First-principles data

| compound | symmetry | system | theory | remark | result | expt. |
|---|---|---|---|---|---|---|
| LaB6 | Pm-3m | Al substituting for B, 1 in 24 | GGA-PBEsol | - | ΔE_sub 3.76 eV | - |
| B1 SrTe | - | neutral Sr vacancy, 32-atom host supercell | GGA-PBE | doubtful | cell spin magnetic moment 0.241 Bohr magnetons; maximum local spin moment 0.017 Bohr magnetons | - |
| CuPt-ordered GaP0.5As0.5 | - | neutral As vacancy, 28-atom host supercell | WC | doubtful | cell spin magnetic moment 0.000 Bohr magnetons; maximum local spin moment 0.000 Bohr magnetons | - |
| Fe3CoNi8 | Pmmm | - | SCAN | doubtful: it includes the strain energy of another functional's geometry | ΔEf -0.15 eV per atom | - |
| Pb4SnSeTe4 | R3m | - | GGA-PBE | - | lattice parameter a 4.566 angstrom; lattice parameter c 55.96 angstrom; calculated density 7.577 g/cm^3; mean nearest-neighbor separation 3.201 angstrom; shortest interatomic distance 3.096 angstrom | - |
| ordered Na0.75Li0.25S | P-6m2 | (11-20) face, 10.8 Å slab | SevenNet-l3i5 (machine-learned potential) | - | surface energy γ 0.30 J/m² | - |
| BiVC2 | P3m1 | sheet, 1 layer | PBE+D3(BJ) | - | mean nearest-neighbor separation 2.100 angstrom; geometric thickness (center to center of the outermost atoms) 8.625 angstrom; lattice parameter a 3.464 angstrom | - |
| CaMgSi | Pnma | (001) face, 8.2 Å slab | LDA | - | computed bandgap energy 0.18 eV | bulk CaMgSi (Pnma): band gap 0.26 eV (photoemission) |
| CdZnSnO4 | Pmma | Ga atom occupying a Sn lattice site, substituted fraction x = 1/4 | PBE+D3 | doubtful: it includes the strain energy of another functional's geometry | ΔE_sub 0.87 eV | - |
| In3TeSeS | Cm | sheet, 2 layers | PET-MAD-S 1.6+D3(BJ) (machine-learned potential) | - | energy of cleavage 0.29 J/m² | - |
| ordered Mg0.5Zn0.5O | P4/mmm | - | GGA-PBE | - | lattice parameter a 3.040 angstrom; lattice parameter c 4.290 angstrom | - |
| ordered In0.5Al0.5N | Cm | neutral Al vacancy (site 2 of 3), supercell size: 36 atoms, reference: pure elements | MACE-MPA-0 (machine-learned potential) | - | E_f 8.31 eV | - |
| Cd3BeS3Se | R3m | - | AM05 | - | computed largest eigenvalue gap in the neighborhood of the Fermi level 1.511 eV; computed E_gap (HOMO-LUMO) 1.511 eV | - |
| Ge4SSeTe2 | Pm | neutral Te-on-Se antisite defect, 32-atom host supercell | HSE06@PBE | - | computed largest eigenvalue gap in the neighborhood of the Fermi level 0.919 eV; computed E_gap (HOMO-LUMO) 0.919 eV | - |
| ordered PtGe0.5Si0.5 | P21/m | (010) face, 7.3 Å slab | LDA | - | E_vac − EF 4.98 eV | - |
| rock-salt LuS | Fm-3m | Ti atom occupying a Lu lattice site, substituted fraction x = 1/16 | r²SCAN | doubtful | cell spin magnetic moment 1.748 Bohr magnetons; maximum local spin moment 1.483 Bohr magnetons | - |
| β-Sn | I41/amd | (101) face, 5.7 Å slab | PET-OMAD-S (machine-learned potential) | - | surface energy γ 0.34 J/m² | Sn (I41/amd): mean surface energy 0.68 J/m² (solid at melting point) |
| ordered Hf0.5Ti0.5N | P2/m | neutral Ti vacancy (site 1 of 2), supercell size: 24 atoms, reference: pure elements | r²SCAN+rVV10 | doubtful: it includes the strain energy of another functional's geometry | E_f 2.32 eV | - |
| SnGeSiN4 | Pm | neutral Sn-on-Ge antisite (site 1 of 2), 28-atom cell, from the pure elements | GGA-PBEsol | - | E_f 1.46 eV | - |
| GeO2 | - | (101)-cut slab, ca. 7 Å thick, outermost oxygen exchanged for selenium | GGA-PBEsol | - | mean nearest-neighbor separation 1.976 angstrom; geometric thickness (center to center of the outermost atoms) 7.866 angstrom; nearest-neighbor distance between a substituted site and the rest of the film 2.349 angstrom | - |
| TiSn2S4Se2 | P3m1 | neutral Se vacancy (next to 3 Ti), 36-atom host supercell | rev-vdW-DF2 | doubtful: the moment doesn't fit the electron count, so bands are partly filled on this k-mesh | computed E_gap (HOMO-LUMO) 0.000 eV | - |
| Mg2SnSiO6 | R3 | - | GGA-PBE | - | bulk modulus K 157 GPa | - |
| BaHfSbBi | R3m | (11-20) face, 6.6 Å slab | optB88-vdW | - | computed bandgap energy 0.00 eV | - |
| WPt | Pmma | (001) face, 15.0 Å slab | rev-vdW-DF2 | - | E_vac − EF 5.42 eV | - |